Simulation summary

Na2CoGeO4 (space group Pmn21), spins alternating (001) planes; GGA-PBEsol; magnetic moment per atom 0.00 μB per atom
Sr5Cr2BiO10 (space group I4/mmm, #139); r²SCAN; magnetic moment per atom 0.00 μB per atom
ScBi2FeO6 (space group R3, #146), (0001) biaxial strain, ε∥ = +2%, ε⊥ = 0; PBE+U; magnetic moment per atom 0.50 μB per atom
ordered Ni3Ga0.5Al0.5 (space group P4/mmm, #123), ε_biax = -2% in the (001) plane; GGA-PBEsol; magnetic moment per atom 0.16 μB per atom
MnFe5 (space group P2/m, #10), (010) biaxial strain, ε∥ = +1%, ε⊥ = 0; GGA-PBEsol; magnetic moment per atom 1.90 μB per atom
BaNi2P2O8 (space group R-3, #148), (10-10) biaxial strain, ε∥ = +1.5%, ε⊥ = 0; GGA-PBEsol; magnetic moment per atom 0.00 μB per atom
NdFeNi4 (space group P-6m2, #187), -3.6% strain applied along the [0001] axis; GGA-PBEsol; magnetic moment per atom 1.12 μB per atom [experimental value: unstrained NdFeNi4 (P6/mmm): saturation moment per atom = 0.895 μB]
Ta2CrN3 (space group P-6, #174); HSE; magnetic moment per atom 0.23 μB per atom
Fe3CoPdAu (space group Amm2, #38), keeping the Fe3CoPdNi lattice; r²SCAN; magnetic moment per atom 1.75 μB per atom
manganese titanate-II, under 8 GPa; HSEsol; magnetic moment per atom 0.00 μB per atom
ordered Zr0.25Ti0.75WSi2 (space group Pm, #6), [100] axis strained by +1.5%, remaining dimensions unchanged; r²SCAN; magnetic moment per atom 0.02 μB per atom
manganese antimonide (space group P63/mmc, #194), under 7.5 GPa; LDA (remark: doubtful); magnetic moment per atom 0.99 μB per atom [experimental value: MnSb (P63/mmc) at ambient pressure: net moment = 1.8 μB/atom]
CdCl2-type cobalt(II) chloride (space group R-3m, #166); PBE+U; magnetic moment per atom 1.00 μB per atom
rubidium nickel chloride (space group P63/mmc, #194), (0001) biaxial strain, ε∥ = -2.25%, ε⊥ = 0; r²SCAN; magnetic moment per atom 0.40 μB per atom
cubic Laves phase YCo2 (space group Fd-3m, #227); GGA-PBEsol (remark: doubtful); magnetic moment per atom 0.56 μB per atom [experimental value: YCo2 (amorphous): saturation moment per atom = 1.07 μB (approximate, moment per Co atom)]
NaLiNi4O6 (space group P-3m1); revPBE (remark: doubtful); magnetic moment per atom 0.02 μB per atom
GdYbAl2O6 (space group P-3m1, #164), under 10 GPa; rSCAN (remark: 4f moments left out); magnetic moment per atom 0.70 μB per atom
PbBi2RuO6 (space group R32, #155), under 6 GPa; HSE; magnetic moment per atom 0.20 μB per atom
CuZnO2 (space group P3m1, #156); r²SCAN; magnetic moment per atom 0.25 μB per atom
WReSe4 (space group P-6m2, #187); optB88-vdW; magnetic moment per atom 0.00 μB per atom
MnGa2Al (space group Fm-3m, #225), keeping the MnPt2Al lattice; GGA-PBE; magnetic moment per atom 0.88 μB per atom
MnCuAl2 (space group P4/mmm, #123); LDA; magnetic moment per atom 0.52 μB per atom
EuPdIn (space group Pnma, #62); PBE+U; magnetic moment per atom 2.38 μB per atom
MnFeNi6 (space group P4/mmm), +1.2% biaxial strain in the (110) plane; GGA-PBE; magnetic moment per atom 1.27 μB per atom